First-principles data

## powellite (calcium molybdate)
vdW-DF3-opt1 results
modulus of rigidity (Hill average): 39.25 GPa
VRH Young's modulus: 102.3 GPa
second-order elastic constant C11: 153.1 GPa
second-order elastic constant C12: 69.64 GPa
second-order elastic constant C13: 51.66 GPa
expt.: shear modulus = 40 GPa (tetragonal, single crystal, 298 K, Hill average of single-crystal constants, adiabatic, ultrasonic pulse), Young's modulus = 103 GPa, C11 = 144 GPa (powellite, single crystal, 298 K), C12 = 64.8 GPa (single crystal, 293 K), C13 = 46.6 GPa (tetragonal, single crystal, 298 K)

## K2GeI6 (I4/m)
SevenNet-l3i5 (machine-learned potential) results
remark: doubtful: the cell is unstable against strain in DFT
modulus of rigidity (Hill average): 2.37 GPa
VRH Young's modulus: 6.49 GPa
second-order elastic constant C11: 10.95 GPa
second-order elastic constant C12: 5.42 GPa
second-order elastic constant C13: 7.46 GPa
second-order elastic constant C33: 15.37 GPa

## Ba4As2S (Fd-3m, no. 227), on the lattice of Ba4P2S
GGA-PBEsol results
modulus of rigidity (Hill average): 3.48 GPa
VRH Young's modulus: 10.09 GPa
second-order elastic constant C11: 35.53 GPa
second-order elastic constant C12: 33.84 GPa
second-order elastic constant C44: 7.99 GPa

## Fe3Co2Pt6Ni (Amm2, no. 38)
PET-OMat-S (machine-learned potential) results
modulus of rigidity (Hill average): 123.2 GPa
VRH Young's modulus: 272.1 GPa
Poisson's ratio (Voigt–Reuss–Hill average): 0.105
polycrystalline longitudinal elastic wave velocity v_l: 4.183 km/s
aggregate shear-wave velocity V_S: 2.780 km/s
θ_D from the mean sound velocity: 383.5 K

## CdH12TeO9 (R3, no. 146)
GGA-PBEsol results
modulus of rigidity (Hill average): 15.77 GPa
VRH Young's modulus: 41.76 GPa
second-order elastic constant C11: 75.77 GPa
second-order elastic constant C12: 39.54 GPa
second-order elastic constant C13: 19.41 GPa

## CdGeS2 (P4/mmm, no. 123)
PET-OMat-S (machine-learned potential) results
modulus of rigidity (Hill average): 35.28 GPa
VRH Young's modulus: 90.07 GPa
second-order elastic constant C11: 113.6 GPa
second-order elastic constant C12: 56.86 GPa
second-order elastic constant C13: 33.14 GPa
second-order elastic constant C33: 130.8 GPa

## Cr3Co (Cmcm)
PET-OMat-S (machine-learned potential) results
modulus of rigidity (Hill average): 88.27 GPa
VRH Young's modulus: 222.3 GPa
Poisson's ratio (Voigt–Reuss–Hill average): 0.259
polycrystalline longitudinal elastic wave velocity v_l: 5.904 km/s
aggregate shear-wave velocity V_S: 3.366 km/s
θ_D from the mean sound velocity: 494.1 K

## Ni2CuAl3 (P3m1, no. 156), on the lattice of Ni2AgAl3
MACE-MPA-0 (machine-learned potential) results
modulus of rigidity (Hill average): 31.32 GPa
VRH Young's modulus: 82.31 GPa
second-order elastic constant C11: 99.41 GPa
second-order elastic constant C12: 56.26 GPa
second-order elastic constant C13: 46.29 GPa
second-order elastic constant C33: 184.6 GPa

## ordered YSc0.5Al0.5N2 (Cmmm, no. 65)
PET-OMAD-S (machine-learned potential) results
modulus of rigidity (Hill average): 115.4 GPa
VRH Young's modulus: 283.0 GPa
Poisson's ratio (Voigt–Reuss–Hill average): 0.227
polycrystalline longitudinal elastic wave velocity v_l: 7.974 km/s
aggregate shear-wave velocity V_S: 4.741 km/s
θ_D from the mean sound velocity: 675.8 K

## Pb3CdS4 (R-3m, no. 166)
PET-OMAD-S (machine-learned potential) results
modulus of rigidity (Hill average): 23.52 GPa
VRH Young's modulus: 62.34 GPa
second-order elastic constant C11: 84.82 GPa
second-order elastic constant C12: 44.70 GPa
second-order elastic constant C13: 47.96 GPa
second-order elastic constant C33: 84.90 GPa

## TaMoO5 (P4/nmm, no. 129)
MACE-MPA-0 (machine-learned potential) results
modulus of rigidity (Hill average): 34.71 GPa
VRH Young's modulus: 92.60 GPa
second-order elastic constant C11: 137.8 GPa
second-order elastic constant C12: 80.99 GPa
second-order elastic constant C13: 62.00 GPa
second-order elastic constant C33: 150.6 GPa

## zincblende cadmium selenide (F-43m, no. 216)
Stillinger-Weber (force field) results
modulus of rigidity (Hill average): 31.25 GPa
VRH Young's modulus: 78.48 GPa
second-order elastic constant C11: 87.50 GPa
second-order elastic constant C12: 36.53 GPa
second-order elastic constant C44: 35.82 GPa
Poisson's ratio (Voigt–Reuss–Hill average): 0.256
expt.: CdSe (F-43m): Young's modulus = 53 GPa (film, on GaSb (211)B substrate, nanoindentation); CdSe (P63mc): shear modulus = 15 GPa (polycrystal, 298 K), Poisson's ratio = 0.38 (polycrystal, 295 K, from pulse-echo speeds of sound)